barium cadmium telluride (BaCd3Te4) (P4/mmm) was studied in MACE-MPA-0 (machine-learned potential), where its V/N equals 33.5 Å³/atom.

Within PET-OMat-S (machine-learned potential), iron phosphide (FeP2) (I4/mcm) is found to have a V/N of 12.0 Å³/atom.

Within HSE06 hybrid DFT, titanium tantalum germanide (Ti2TaGe3) (P2/m) is found to have a V/N of 15.9 Å³/atom.

Hf2ZnN (P63/mmc) (at 4.5 GPa) was studied in rev-vdW-DF2, where its V/N equals 15.1 Å³/atom.

BiSbIn2O6 (Pmn2_1) was studied in rev-vdW-DF2, where its V/N equals 13.8 Å³/atom.

Within HSE06+D3(BJ), Ge4SF6 (R3) is found to have a V/N of 18.1 Å³/atom.

Within GAM, molybdenum carbide (Mo2C) (R-3m) is found to have a V/N of 12.2 Å³/atom.

Within DFT (PBEsol), Sc2ZrPdPt2 intermetallic (C2/c) ((001) biaxial strain, ε = +2%) is found to have a V/N of 18.8 Å³/atom.

Ta4WCr intermetallic (P4/mmm) was studied in r2SCAN+rVV10, where its V/N equals 16.4 Å³/atom.

Within rigid-ion Morse (force field), ilmenite-type ZnGeO3 ((11-20) biaxial strain, ε = +1.5%) is found to have a V/N of 9.9 Å³/atom.

Within DFT (PBEsol), CdZn3O4 (P-4m2) (+0.5% uniaxial strain along [001]) is found to have a V/N of 12.7 Å³/atom.

Within r2SCAN meta-GGA, NbCo3Al2 intermetallic (P4/mmm) (pressurized to 20 GPa) is found to have a V/N of 11.2 Å³/atom.

Within r2SCAN+rVV10, Pb2ZnO2Cl2 (C2/m) is found to have a V/N of 19.7 Å³/atom.

Within PET-OMAD-S (machine-learned potential), magnesium mercury lead phosphide (MgHgPb2P4) (I-4) is found to have a V/N of 26.3 Å³/atom.

TiO2(B) (C2/m) was studied in DFT-LDA, where its V/N equals 11.6 Å³/atom. Experiment gives TiO2 (P42/mnm) a volume of 10.41 Å³/atom (diffraction).

Within r2SCAN+D3(BJ), calcium thorium iodide (CaThI6) (C2/m) is found to have a V/N of 44.7 Å³/atom.

SrPbCl2I2 (P-1) was studied in vdW-DF-C09, where its V/N equals 33.8 Å³/atom.

Within r2SCAN+D3(BJ), HfZrSnS6 (R3) is found to have a V/N of 22.9 Å³/atom.

SeO2 (Pmc2_1) was studied in PBEsol+D3, where its V/N equals 13.7 Å³/atom. As measured, SeO2 (P42/mbc) has a volume of 14.58 Å³/atom (139 K, diffraction).

Within DFT (PBEsol), strontium titanium oxide (SrTiO3) (R-3) ((10-10) biaxial strain, ε = -1.5%) is found to have a V/N of 12.8 Å³/atom. In the lab, unstrained SrTiO3 (Pm-3m) shows a volume of 11.85 Å³/atom (diffraction).

scandium manganese germanide (ScMnGe) (P-62m) was studied in PET-OMat-S (machine-learned potential), where its V/N equals 16.5 Å³/atom.

TaNb2 intermetallic (Cmcm) was studied in HISS, where its V/N equals 18.0 Å³/atom.

Within HSE06 hybrid DFT, ZrTiAg intermetallic (P4/nmm) is found to have a V/N of 19.1 Å³/atom.

potassium lithium antimonide (K2LiSb) (F-43m) was studied in vdW-DF-cx, where its V/N equals 30.0 Å³/atom.